Simulation summary

According to GGA-PBEsol, trigonal Zr₃AlC₂N₂ in P3m1, trigonal has a density of states N(E) averaged over approximately E_F ± 0.2 eV of 0.241 states/eV per atom, a G_H of 60.01 GPa, an E_VRH of 162.8 GPa, an elastic tensor component C11 of 230.2 GPa, an elastic tensor component C12 of 196.7 GPa and an elastic tensor component C13 of 106.3 GPa.
At the r²SCAN level, trigonal ScPd₂Ga₂ in P3̄m1, trigonal shows a volume per atom of 18 Å^3/atom.
At the SCAN+rVV10 level, orthorhombic CrB in Cmcm, orthorhombic shows a density of states N(E) averaged over approximately E_F ± 0.2 eV of 0.592 states/eV per atom and a ⟨v_F⟩ of 3.649 10⁵ m/s.
At the AK13 level, monoclinic SrCaMgS₃ in C2/c, monoclinic shows a mean high-frequency relative permittivity of 4.082 and a directionally averaged long-wavelength refractive index of 2.020.
According to GGA-PBEsol, orthorhombic Ti₄C₃Si in Pmm2, orthorhombic (remark: without LO-TO splitting) has a highest-frequency Γ mode without LO–TO splitting of 622 cm⁻¹.
According to r2SCAN+SOC, tetragonal TiNb₂Ga in P4/mmm, tetragonal (remark: doubtful) has a ⟨v_F⟩ of 2.803 10⁵ m/s.
According to HISS, Ca2IrGaN in P4/mmm has a computed bandgap of 0.0 eV.
At the r²SCAN level, orthorhombic Al₆P₅As in C222, orthorhombic (remark: without LO-TO splitting) shows a highest-frequency Γ mode without LO–TO splitting of 455 cm⁻¹.
At the HSE level, Mn3Pb in Pm-3m (remark: not the ground state; without LO-TO splitting) shows a highest-frequency Γ mode without LO–TO splitting of 172 cm⁻¹.
At the HSE level, orthorhombic La₂RhPtGa₆ in Amm2, orthorhombic shows a density of states N(E) averaged over approximately E_F ± 0.4 eV of 0.429 states/eV per atom.
According to r²SCAN, monoclinic GeO₂ in P2₁/c, monoclinic has a volume per atom of 15 Å^3/atom. In experiments on GeO2 (P42/mnm), the volume is 9.22 Å³/atom (diffraction).
According to GW (G0W0@r2SCAN), β-Ge3N4 in P63/m (-3% biaxial strain in the (10-10) plane) has a computed lowest direct band-gap energy E_dir of 4.282 eV.
According to LDA, rhombohedral MgSiO₃ in R32, rhombohedral has a compression modulus of 229 GPa. Experiment gives MgSiO3 (perovskite, Pnma) a bulk modulus of 258 GPa (K' assumed 4, DAC powder XRD).
At the LDA level, trigonal MgZn₇O₈ in P3m1, trigonal shows a volume per atom of 11 Å^3/atom.
At the GGA-PBEsol level, ZrAuAgZn in Imm2 shows a density of states N(E) averaged over approximately E_F ± 0.4 eV of 0.398 states/eV per atom and a highest Gamma-point phonon wavenumber of the calculated cell of 197.1 cm⁻¹.
According to LDA, MgHgZn3Se5 in R3m (on the lattice of MgHgZn3S5) has a computed bandgap of 0.6 eV.
At the HISS level, orthorhombic CoRh₃Fe₂Ga₂ in Fmmm, orthorhombic shows a net magnetization of 1.3 μ_B/atom.
According to PET-OMat-S (machine-learned potential), tetragonal Ga₃P₂As in I4̄m2, tetragonal ((001)-plane biaxial strain: -2%) (remark: without LO-TO splitting) has a highest-frequency Γ mode without LO–TO splitting of 364 cm⁻¹.
According to HSE06@PBE, tetragonal RbNaS in P4/nmm, tetragonal (-1% [001] uniaxial strain) has a computed bandgap of 3.5 eV.
At the LDA (VWN) level, monoclinic P in P2/m, monoclinic (+0.5% [010] uniaxial strain) shows a computed bandgap of 0.0 eV. In the lab, unstrained P (black phosphorus) shows a band gap of 0.3 eV (layered).
At the GGA-PBEsol level, alpha-ZnP₂ (under uniaxial strain of -2.25% in the [001] direction, other dimensions fixed) shows a strain energy per atom of 4.131 meV atom⁻¹ and a uniaxial stress (tension positive) of -3.071 GPa.
According to r²SCAN, orthorhombic Cs₂NaInBr₃Cl₃ in Fmm2, orthorhombic has an enthalpy of formation of -1.9 eV per atom.
According to r2SCAN+D3(BJ), tetragonal SrCaGa in P4/nmm, tetragonal has a density of states N(E) averaged over approximately E_F ± 0.2 eV of 0.998 states/eV per atom.
At the BEEF-vdW level, orthorhombic PtZn₃ in Pmm2, orthorhombic shows a density of states N(E) averaged over approximately E_F ± 0.2 eV of 0.332 states/eV per atom and a ⟨v_F⟩ of 8.534 10⁵ m/s.